HSE gives As1 Ge1 Ru2 Sr1 (space group I4mm, tetragonal) (+3% biaxial (001) strain at constant perpendicular cell length) a calculated band gap of 0.00 eV.
LDA predicts that potassium titanium chloride (K2TiCl6) (space group P-3m1, trigonal) has a calculated band gap of 1.90 eV.
LDA gives IrWO5 (space group I4mm) a calculated band gap of 0.00 eV.
HSEsol gives rhenium molybdenum boride (ReMoB2) (space group Amm2, orthorhombic) (using the ReCrB2 cell parameters) a calculated band gap of 0.00 eV.
HSE06+D3(BJ) predicts that O3 Te1 (space group Pnnm, orthorhombic) has a calculated band gap of 2.76 eV. When O3 Te1 (R-3c) is measured, the optical gap is 3.1 eV (at an unstated temperature, by diffuse reflectance).
HSEsol+SOC gives As3 La6 P1 Se2 (space group C2, monoclinic) a calculated band gap of 0.00 eV.
HSE12 predicts that potassium sodium arsenide (KNa2As) (space group Fm-3m, cubic) (using the KNa2Sb cell parameters) has a calculated band gap of 0.81 eV.
HSE predicts that SrBe2PAs (space group I4mm) has a calculated band gap of 1.26 eV.